Calculated properties

PET-MAD-S 1.6 (machine-learned potential) predicts that SrAuSn2 (space group Cmcm) has a volume of 27.8 Å³ per atom.

SCAN gives InTe (space group Pm-3m, no. 221) (pressure: 3 GPa) a volume of 26.3 Å³ per atom. When InTe (Fm-3m) at ambient pressure is measured, the volume is 29.22 Å³/atom (diffraction).

vdW-DF-C09 gives Pb2O3 (space group R-3) (remark: doubtful: it relaxed to a cell whose proportions differ from the given one's by over 8%) a volume of 16.6 Å³ per atom. Measurements on Pb2O3 (P21/c) find a volume of 15.28 Å³/atom (diffraction).

PBEsol0 predicts that AuBiTe (space group C2/c, no. 15) (biaxial ε_∥ = +2.4%, (001) plane) has a volume of 29.1 Å³ per atom.